Simulation summary

BaCa2Co6O12 [P-6]
functional: DFT (r2SCAN)
largest spin moment on one atom: 2.880 μB

KCr2F7 [Cmmm]
functional: DFT (r2SCAN)
largest spin moment on one atom: 2.840 μB

L21 SnFeRu$_{2}$
functional: DFT (PBE)
largest spin moment on one atom: 3.107 μB
Drude plasma energy (mean over directions): 4.287 eV
resistivity times mean free path, ρλ (mean over directions): 14.27 10⁻¹⁶ Ω m²
expt.: ordered moment 3.16 μB (for Fe, 15 K, neutron powder diffraction)

manganous sulfide [R$\bar{3}$m, No. 166]
functional: DFT (PBEsol)
largest spin moment on one atom: 4.039 μB
expt.: MnS (Fm-3m): ordered moment 4.54 μB (powder, for Mn, 4.2 K, neutron diffraction)